PBE+D3(BJ) gives trigonal Se (at 2 gigapascals) (remark: doubtful: the gap is so narrow that the bands may be inverted) a hole effective mass mh* harmonically averaged over directions of 0.132 m₀. In experiments on Se (trigonal, P3121) at ambient pressure, the hole mass is 1.4 m_e (density-of-states).

PBE0 predicts that LaCsSeTe [Pmm2] has a computed minimum direct band gap of 3.327 eV.

DFT (r2SCAN) predicts that ZnO [P63mc] has a V/N of 12 Å³ per atom.

DFT (LDA) gives W3MoO12 [I4mm] (+2% uniaxial strain along [110]) (remark: doubtful) a total energy per atom referenced to zero strain of 3.520 meV per atom.

DFT (r2SCAN) gives NbAlBa2O6 [P4/mmm] (remark: doubtful: it includes the strain energy of another functional's geometry) a ΔEf of -3.2 eV atom⁻¹.

PET-OMAD-S (machine-learned potential) predicts that B1 PbS has a bulk elastic modulus of 53 GPa. Experimentally, it has a bulk modulus of 52.9 GPa.

HSEsol predicts that rhombohedral LaFeO3 [R-3c] has a largest local spin magnetic moment μ_spin of 4.017 μB. In experiments on LaFeO3 (Pnma), the ordered moment is 4.6 μB (for Fe).

PET-MAD-S 1.6 (machine-learned potential) predicts that ZnBeO2 [P3m1] (biaxially strained by -1.5% in the (0001) plane) has a V/N of 9 Å³ per atom.

PBE+D3(BJ) predicts that BaCl2 [P-3m1] has a bulk elastic modulus of 14 GPa. In the lab, BaCl2 (Pnma) shows a bulk modulus of 47.2 GPa.

DFT-PBE predicts that KTeSeO6 [Imma] has a density of states within about 0.4 eV of the Fermi energy of 0.094 states/eV per atom.

hybrid DFT (HSE06) gives GeTi3O8 [P312] a computed minimum direct band gap of 5.134 eV.

DFT-PBEsol predicts that NiHfSi2 [P4/mmm] (in the TiNiSi2 lattice) has a mean NN distance of 2.571 angstrom and an average distance from the Hf site to its 12 nearest neighbors of 2.603 angstrom.

DFT (r2SCAN) predicts that GaAlAs2 [R3m] (on the lattice of GaAlP2) has a computed band-gap energy of 0.3 eV.

rVV10 predicts that PbSiBi2 [R3m] has a ΔEf of 0.3 eV atom⁻¹.

PET-OMat-S (machine-learned potential) gives NbCrPbBaO6 [F-43m] (remark: without LO-TO splitting) a top zone-centre optical mode of 762 1/cm.

r²SCAN+rVV10 gives Ni3Pd3GeSi2 [Pm] (remark: doubtful: it includes the strain energy of another functional's geometry) a ΔEf of -0.5 eV atom⁻¹.

HSE06@PBE gives ZrBaO3 [I4/mcm] (ε_[001] = -1.5%, uniaxial) a computed band-gap energy of 5.0 eV. As measured, unstrained ZrBaO3 (cubic perovskite, Pm-3m) has a band gap of 5.3 eV.

PET-OMat-S (machine-learned potential) gives Hf2N [P42/mnm] (-2.4% biaxial strain in the (110) plane) a V/N of 15 Å³ per atom.

DFT-PBE gives Sn2ZnNi [P-3m1] a lowest Γ-point phonon frequency excluding acoustic modes (imaginary reported as negative) of 110.3 1/cm.

DFT-PBEsol predicts that In3PAsSb [Imm2] has a Hill-averaged shear modulus GH of 25.05 GPa, a Hill Young's modulus EH of 65.01 GPa, an isotropic Poisson ratio (VRH) of 0.298, an empirically predicted hardness HV of 3.782 GPa, a polycrystalline longitudinal sound velocity of 4.008 km s⁻¹ and a polycrystalline transverse sound velocity of 2.150 km s⁻¹.

DFT-PBEsol gives NbTiO4 [Cmmm] (biaxially strained by +2% in the (001) plane) a longest Nb–X distance (X = first-shell neighbor) of 2.042 angstrom and an out-of-plane strain ε⊥ for the (001) orientation of -1.624 %.

GLLB-SC predicts that ordered ZnS0.5Se0.5 [P-4m2] (biaxially strained by +1% in the (001) plane) has a computed minimum direct band gap of 2.620 eV.

GFN1-xTB (tight binding) gives NbSi5C6 [P3m1] (biaxially strained by +0.8% in the (0001) plane) a density of states within about 0.4 eV of the Fermi energy of 0.297 states/eV per atom, a total energy per atom referenced to zero strain of 2.046 meV per atom and an average in-plane stress (σxx + σyy)/2 (tensile > 0) of 3.341 GPa.

DFT-PBE predicts that ZrHfCo4Si4 [Cmmm] (remark: doubtful: it includes the strain energy of another functional's geometry) has a ΔEf of -0.7 eV atom⁻¹.